When Cu₃ScO₃ (P222₁) is calculated with r²SCAN, the volume per atom is 12.1 Å³/atom.
When La₁₂Fe₆Sn (Im3̄) (double counting: fixed, bands: pbesol, kelvin: 600) is calculated with PBEsol+DMFT at 600 K with a fixed double counting, paramagnetic, the energy gap from paramagnetic DMFT is 0.0 eV, the effective mass enhancement from dynamical mean-field theory is 2.29, the electronic specific heat coefficient γ per formula unit from dynamical mean-field theory is 260.7 mJ/(mol K²), the max. long-lived local moment mz (DMFT, PM phase) is 1.25 μ_B and the maximum DMFT instantaneous local moment √⟨m_z²⟩ is 2.12 μ_B.
When Cr₂Nb₁₃O₁₅ (C2/m) (double counting: following, bands: r2scan, kelvin: 600) is calculated with r2SCAN+DMFT at 600 K, paramagnetic, the energy gap from paramagnetic DMFT is 0.0 eV, the DMFT persistent local moment is 1.94 μ_B and the DMFT local moment μ_loc (instantaneous) is 2.45 μ_B.
We ran r²SCAN on Sr₆(O₂)₇ (C2/m) and found that its volumetric mass density is 3.93 g/cc, its energy relative to competing phases is 97 meV atom⁻¹, its cohesive energy is 4.32 eV atom⁻¹ and its density of states at the Fermi level is 0.43 per eV per atom.
When KNaHgGe (P2₁/m) is calculated with r2SCAN with spin-orbit coupling, the E_inv (r2SCAN, negative for inverted bands) is 0.23 eV.
We ran r²SCAN on Na2HgO2 (I4/mmm) and found that its shear modulus μ is 25 GPa and its Young's modulus (Y) is 64 GPa.
We ran r²SCAN on KBiIrO₆ (P312) and found that its E(trial's own order) − E(lowest order found, collinear or not) is 7.1 meV per magnetic atom, its non-collinear energy gain ΔE at fixed cell and atomic positions is 8.3 meV per magnetic atom, its ∠(Si, Sj) for the closest spins that are neither parallel nor antiparallel is 120 degrees, its energy lowering from the most stable collinear to a non-collinear spin structure is 7.1 meV per magnetic atom, its energy gain of noncoplanar order over the lowest coplanar or collinear state is 0.0 meV per magnetic atom and its μ₀M (noncollinearity allowed) is 0.00 T.
When MgZn₂Se₃ (Cmc2₁) is calculated with r²SCAN, the K0 is 59 GPa.
When Mo2CoNiPt3 (Pmmn) is calculated with r²SCAN, the ΔEf is -0.19 eV atom⁻¹.
We ran r²SCAN on rock-salt AgBr (Fm3̄m) and found that its zinc-blende relative energy ΔEZB is 32 meV atom⁻¹.
When the (100) surface of MnRhAl (P4/mmm) is calculated with r²SCAN, the surface formation energy is 1.89 J/m^2.
When FeVO₃ (C2) is calculated with r2SCAN+U, the shear modulus μ is 84 GPa and the Young's modulus (Y) is 224 GPa.
When the (013) surface of ZnSn3Sb2 (Pmma) is calculated with r2SCAN+rVV10, the surface formation energy is 0.69 J/m^2.
When Sr₂ZnI₆ (P3̄1m) is calculated with r²SCAN, the net spin moment is 0.00 μB per atom.
We ran GGA-PBEsol on TiV₂Al (I4/mmm) and found that its net spin moment is 0.00 μB per atom.
We ran HSE on Zn₂BeSe₃ (P3₁) and found that its theoretical minimum vertical gap between the valence and conduction bands is 3.20 eV and its theoretical Eg^SOC is 3.07 eV.
When ScAlTiO5 (Pnnm) is calculated with r²SCAN, the volume per atom is 13.1 Å³/atom.
We ran r²SCAN on FeNi₂Zn (Fm3̄m) and found that its net spin moment is 1.06 μB per atom.
We ran HSE on Rb₂BaTe₂O₈ (R3̄m) and found that its theoretical band-gap energy is 4.73 eV.
When GaZrO₄ (I4/mcm) is calculated with r²SCAN (remark: the magnetic order is undecided), the net spin moment is 0.17 μB per atom.
We ran r²SCAN on Hf₂Ti₃N₄ (P3̄m1) and found that its volume per atom is 11.5 Å³/atom.
When BaNi₉ (P3̄) is calculated with r²SCAN, the K0 is 66 GPa.
We ran HSE on SnGeS3 (P21/m) and found that its theoretical minimum vertical gap between the valence and conduction bands is 1.47 eV and its theoretical Eg^SOC is 1.37 eV. In experiments on SnGeS3 (monoclinic), the band gap is 2.23 eV. In experiments on SnGeS3 (P21/c), the band gap is 2.23 eV.
When BaZnTi₂N₄ (R3) is calculated with r²SCAN, the net spin moment is 0.00 μB per atom.
When Ti₂CrGa₅ (P4/mmm) is calculated with r²SCAN, the net spin moment is 0.00 μB per atom.
We ran r2SCAN+rVV10 on orthorhombic Y₂TiO₅ and found that its volumetric mass density is 4.78 g/cc and its cohesive energy is 7.27 eV atom⁻¹.
When rutile VO₂ is calculated with r2SCAN+U, the current spin polarization along the optimal direction is 0.00 %, the maximum altermagnetic spin splitting is 0.00 eV, the average altermagnetic (AM) splitting of opposite-spin bands is 0.000 eV and the altermagnetic (AM) stabilisation energy ΔE = min(E_non-AM) − min(EAM) is -24.7 meV per magnetic atom.
We ran r²SCAN on tetragonal Fe2B (I4/mcm) and found that its volume per atom is 9.2 Å³/atom. Experiment gives Fe2B (I4/mcm) a volume of 9.24 Å³/atom (diffraction).
When Ga4Al2Te3S3 (Cm) is calculated with r2SCAN+rVV10, the volumetric mass density is 4.16 g/cc, the energy relative to competing phases is 110 meV atom⁻¹ and the cohesive energy is 3.64 eV atom⁻¹.
We ran r2SCAN+U on CoGaGeO₅ (P2/m) and found that its ΔEf is -1.74 eV atom⁻¹.
When Ba₂AgC (P1̄) is calculated with r²SCAN (remark: the magnetic order is undecided), the net spin moment is 0.04 μB per atom.
When beta-InSe (P6₃/mmc) is calculated with G₀W₀@r2SCAN (with r2SCAN's spin-orbit coupling added), the minimum vertical band gap from one-shot GW with spin-orbit coupling is 1.45 eV and the smallest vertical gap minus band gap by single-shot GW including spin-orbit effects is 0.00 eV.